Crystal; Symmetry; System; Functional; Remark; Result; lab value
ordered Sn0.125Si0.875; P3m1, trigonal; +2.4% (0001) biaxial strain; HSE; -; calculated minimum direct energy gap 0.331 eV; -
KAg2AlF6 (potassium silver aluminum fluoride); Fm-3m, cubic; -; TPSS; -; calculated minimum direct energy gap 2.939 eV; -
Ag3Hg2In3Te8; P-4; -; PBE0; -; calculated minimum direct energy gap 1.280 eV; -
ZnV2O6 (zinc vanadium oxide); Amm2, orthorhombic; at 4 GPa; HSE; -; calculated minimum direct energy gap 3.288 eV; ZnV2O6 (C2/m) at ambient pressure: smallest direct gap = 2.6 eV (powder, diffuse reflectance)
ordered Si0.5Ge0.5; P3m1, trigonal; at 3 GPa; B3LYP; -; calculated minimum direct energy gap 1.863 eV; -
ordered KNa0.5Li0.5Se; P-4m2, tetragonal; -; LC-ωPBE; -; calculated minimum direct energy gap 8.171 eV; -
Ga3AlP2Sb2; Cmm2; +4.5% uniaxial strain along [001]; B3LYP; -; "calculated minimum direct energy gap 0.933 eV; strain energy E_s 13.06 meV atom⁻¹; stress along the uniaxial loading direction (positive for tension) 3.732 GPa"; -
ordered Sc0.5In0.5N; P3m1, trigonal; -; DD-RSH-CAM; -; calculated minimum direct energy gap 2.554 eV; -
AgInCl4 (silver indium chloride); I-4, tetragonal; at 1.5 GPa; r²SCAN; -; calculated minimum direct energy gap 2.836 eV; -
Ge3S5Se; R3, rhombohedral; -; HSE; -; calculated minimum direct energy gap 1.527 eV; -
Ba3Ti2S7; I4/mmm; -; TASK; -; calculated minimum direct energy gap 0.602 eV; -
Ca2MgS3 (calcium magnesium sulfide); P-3m1, trigonal; -; GW (G0W0 from r2SCAN); -; calculated minimum direct energy gap 5.409 eV; -
LiK2BiCl6; R3; -; HISS; -; calculated minimum direct energy gap 5.381 eV; -
AlBN2; P3m1, trigonal; shear strain of +6.75% between the [11-20] and [1-100] directions; HSEsol; -; calculated minimum direct energy gap 6.100 eV; -
Ca4BaTe5; I4/mmm; on the lattice of Ca4PbTe5; DD-RSH-CAM; -; calculated minimum direct energy gap 2.318 eV; -
AlNbO4 (aluminum niobium oxide); Cmmm, orthorhombic; +1.5% axial strain in the [100] direction; HSE; -; "calculated minimum direct energy gap 2.990 eV; strain energy E_s 3.917 meV atom⁻¹; stress along the uniaxial loading direction (positive for tension) 8.841 GPa"; -
KCdSb (potassium cadmium antimonide); P63/mmc, hexagonal; -; mBJ; -; calculated minimum direct energy gap 0.839 eV; -
In4BPAs4; Imm2, orthorhombic; -; HISS; doubtful; calculated minimum direct energy gap 0.590 eV; -
Hg2AsI2; P-1, triclinic; at 8 GPa; M05; -; calculated minimum direct energy gap 2.763 eV; -
PbZrO3 (lead zirconium oxide); R-3, rhombohedral; at the lattice parameters of CaZrO3; DD-RSH-CAM; -; calculated minimum direct energy gap 4.416 eV; -
CaAl2Se4 (calcium aluminum selenide); Cccm, orthorhombic; -; TASK; -; calculated minimum direct energy gap 4.726 eV; -
tetragonal MgF2; -; shear strain of +4.5% between the [001] and [110] directions; optB88-vdW; -; calculated minimum direct energy gap 6.853 eV; unstrained MgF2 (P42/mnm): band gap = 12.4 eV (reflectance)
AlGeO3; P-31m, trigonal; -; DSH+SOC; -; calculated minimum direct energy gap 6.700 eV; -
ordered ZnSi0.5Ge0.5Se3; R3, rhombohedral; +0.75% axial strain in the [0001] direction; optB88-vdW+U; -; calculated minimum direct energy gap 0.329 eV; -
SrGaAlTe4 (strontium gallium aluminum telluride); P4/nbm, tetragonal; -; HSE; -; calculated minimum direct energy gap 1.655 eV; -
Zn2Ga2O5 (zinc gallium oxide); R3m, rhombohedral; +1.5% (10-10) biaxial strain; GGA-PBEsol; -; calculated minimum direct energy gap 1.015 eV; -
InAl3P3Sb; Pmm2; -3% biaxial strain in the (001) plane; HSE; -; "calculated minimum direct energy gap 1.540 eV; strain energy E_s 16.14 meV atom⁻¹; mean biaxial stress (tension positive) -3.745 GPa"; -
KCaI2Br; P1, triclinic; (001) plane strained biaxially by +3%, remaining dimensions unchanged; GW (G0W0 from r2SCAN); -; calculated minimum direct energy gap 6.314 eV; -
OsC4O4; Ibam, orthorhombic; -; GGA-PBEsol; -; calculated minimum direct energy gap 2.396 eV; -
ordered NaBeAs0.25P0.75; I4mm, tetragonal; at 3 GPa; GW (G0W0 from r2SCAN); -; calculated minimum direct energy gap 2.621 eV; -
GaAlB2P4; Amm2; -; HSE; -; calculated minimum direct energy gap 1.519 eV; -
LaYMo2N6 (lanthanum yttrium molybdenum nitride); Pm, monoclinic; +1.2% axial strain in the [001] direction; M06-HF; -; calculated minimum direct energy gap 7.875 eV; -